Computed values

orthorhombic GeO8Si3 [Immm] was studied in PBEsol, where its formation energy equals -2.55 eV/atom.
Within PET-OMAD-S (machine-learned potential), D022 VAl3 [I4/mmm] is found to have a V/N of 14.4 Å3/atom.
Within PBEsol, cubic TaW2Nb intermetallic [F-43m] is found to have a min. optical phonon freq. at Γ (imag. as negative) of 162.4 1/cm and a mean free path of electrons at room temperature of 11.94 nm.
Within SevenNet-l3i5 (machine-learned potential), TiMoC [R3m] is found to have a formation energy of -0.48 eV/atom.
KCdAs [P4/nmm] was studied in mBJ, where its calculated band-gap energy equals 1.43 eV.
Within PBE, B2 GaRu [Pm-3m] is found to have a Debye temperature derived from elastic moduli of 414.8 K.
tetragonal PtAlCu2 intermetallic [I-4m2] was studied in PBEsol, where its orientation-averaged ρλ product equals 9.181 10⁻¹⁶ Ω m², its basal-plane ρλ equals 11.37 10⁻¹⁶ Ω m², its c-axis resistivity scaling figure of merit (ρ0λ) equals 6.632 10⁻¹⁶ Ω m², its Poisson's ratio from the Hill-averaged bulk and shear moduli equals 0.359, its polycrystalline longitudinal elastic wave velocity vl equals 4.842 km/s and its polycrystalline transverse sound velocity equals 2.269 km/s.
RuIrAgMo [P3m1] (on the lattice of RuIrAgCu) was studied in PBEsol, where its N(E) within ~0.2 eV of EF equals 0.709 states/eV per atom, its mean Fermi speed equals 5.000 10⁵ m/s, its polarization-averaged intraband plasma energy equals 6.409 eV, its ħω_p,ab equals 7.104 eV, its ωp ∥ c equals 4.722 eV and its orientation-averaged ρλ product equals 7.289 10⁻¹⁶ Ω m².
In experiments on GaInO3 (β-Ga2O3 type, C2/m) at ambient pressure, the band gap is 3.3 eV (approximate). hexagonal GaInO3 [P63/mmc] (at 6 GPa) was studied in GW (G0W0 from PBE), where its calculated band-gap energy equals 3.23 eV.
In experiments on Ca (Fm-3m), the Debye temperature is 230 K (compiled low-temperature limit). Within r2SCAN, fcc Ca [Fm-3m] is found to have a Debye temperature derived from elastic moduli of 228.1 K.
InGaN2 [R3m] (+1% uniaxial strain along [0001]) was studied in PBEsol, where its unit-cell edge length a equals 3.339 Å, its lattice parameter c equals 16.69 Å, its density ρ equals 6.571 g/cm3, its average nearest-neighbour interatomic distance equals 1.997 Å, its shortest N–neighbor distance in the first coordination shell equals 1.930 Å and its longest N–neighbour distance in the first coordination sphere equals 2.173 Å.
Within PBEsol, tetragonal B2NP [P-4m2] is found to have a Debye temperature derived from elastic moduli of 1303 K.
rhombohedral MgZnTe2 (magnesium zinc telluride) [R3m] was studied in LDA, where its calculated smallest direct gap equals 1.308 eV.
As measured, unstrained GeTe (rhombohedral, R3m) has a Poisson's ratio of 0.25 (ceramic, 300 K, derived from ultrasonic sound velocities). Within PBEsol, alpha-germanium monotelluride [R3m] (+2% biaxial strain in the (0001) plane) is found to have a second-order elastic constant C13 of 23.51 GPa, a second-order elastic constant C33 of 54.23 GPa, a second-order elastic constant C44 of 19.10 GPa, an E(ε) − E(0) of 6.339 meV per atom, an average of the two in-plane principal stresses (tension taken as positive) of 1.895 GPa and a Poisson's ratio from the Hill-averaged bulk and shear moduli of 0.260.
Within PET-OMAD-S (machine-learned potential), trigonal SrSn2Si2 (strontium tin silicide) [P-3m1] (remark: without LO-TO splitting) is found to have a maximum zone-center phonon frequency (no LO-TO splitting) of 262 1/cm.
tetragonal BLiO4Si [I-4] (at 5 GPa) was studied in PBEsol+D3(BJ), where its calculated smallest direct gap equals 7.373 eV.
Within SevenNet-0 (machine-learned potential), orthorhombic TaMoN2 (tantalum molybdenum nitride) [Imm2] (remark: without LO-TO splitting) is found to have a maximum zone-center phonon frequency (no LO-TO splitting) of 426 1/cm.
γ-dimagnesium silicate (+1.6% uniaxial strain along [001]) was studied in PBEsol, where its E(ε) − E(0) equals 1.846 meV per atom and its applied uniaxial stress (σ > 0 for tension) equals 4.131 GPa.
Within vdW-DF-cx, trigonal WTaN2 (tungsten tantalum nitride) [P3m1] is found to have a V/N of 12.3 Å3/atom.
Measurements on unstrained GeO2 (P42/mnm) find a volume of 9.26 Å³/atom (diffraction). Within PBEsol, rutile germanium oxide [P42/mnm] (-3.6% biaxial strain in the (001) plane) is found to have a V/N of 9.0 Å3/atom.
cubic disodium sulfide (+2% biaxial strain in the (001) plane) was studied in GW (G0W0 from PBEsol), where its calculated smallest direct gap equals 4.074 eV.
Measurements on BN (cubic, F-43m) at ambient pressure find a thermal conductivity of 6 W/(cm K) (polycrystal). cubic boron nitride [F-43m] (at 4 GPa) was studied in PBEsol, where its mean phonon thermal conductivity κph at a temperature of 300 K equals 941.9 W/(m·K) and its κl,avg (300 K, no isotope scattering) equals 1971 W/(m·K).
Within PBEsol, D022 tantalum trialuminide [I4/mmm] is found to have a N(E) within ~0.2 eV of EF of 0.158 states/eV per atom, a mean Fermi speed of 3.498 10⁵ m/s, a Voigt–Reuss–Hill shear modulus of 109.5 GPa, a polycrystalline Young's modulus (Hill) of 260.4 GPa, a second-order elastic constant C11 of 260.1 GPa and a second-order elastic constant C12 of 102.8 GPa.
rock-salt scandium monoselenide [Fm-3m] was studied in r2SCAN (remark: doubtful), where its room-temperature resistivity equals 86.5 μΩ-cm.